Simulation summary

Crystal & Symmetry & Method & Result & observed \\
\hline
ilmenite cobalt(II) titanate & - & r2SCAN & formation energy per atom -2.47 eV atom⁻¹ & formation enthalpy = -1207.5 kJ/mol (trigonal, 298 K) \\
Ti$_3$NiZn$_2$ & P4mm, #99 & r2SCAN & G 64 GPa; elastic modulus (E) 167 GPa & - \\
ScAlCO & R-3m & HSE06 & net magnetization 0.00 μB/atom & - \\
monoclinic silver antimony sulfide & C2/c, #15 & HSE06, on the structure from r2SCAN+rVV10 & HSE06 electronic dielectric constant 8.38 & - \\
Heusler ScCu2In & Fm-3m & PBEsol & volume 15.8 A^3/atom & volume = 16.09 Å³/atom (diffraction) \\
RbSb$_2$Se$_4$ & P$\bar{1}$, #2 & r2SCAN & formation energy per atom -0.59 eV atom⁻¹ & - \\
Ba$_2$LuBiO$_6$(11$\bar{2}$3) surface & R$\bar{3}$, #148 & r2SCAN & surface formation energy 1.11 J m-2 & - \\
Mg$_2$GaAsN$_4$ & Pmn2$_1$, #31 & DD-r2SCANH with spin-orbit coupling & E$_g$^dir − E$_g$ (DD-r2SCANH) 0.00 eV & - \\
Cd$_3$BeTe$_4$ & I$\bar{4}$2m, #121 & HSEsol & formation energy per atom -0.51 eV atom⁻¹ & - \\
KGaSb4 & Pnma & r2SCAN & formation energy per atom -0.32 eV atom⁻¹ & - \\
Ag$_2$CdGeTe$_3$Se & Cm, #8 & r2SCAN+rVV10 & net magnetization 0.00 μB/atom & - \\
CoRu3 & Pmmn & r2SCAN & largest site-resolved magnetic moment 1.44 μ_B; μ_0M_s 0.00 T; absolute DOS spin polarization at E$_F$ 0.00 % & - \\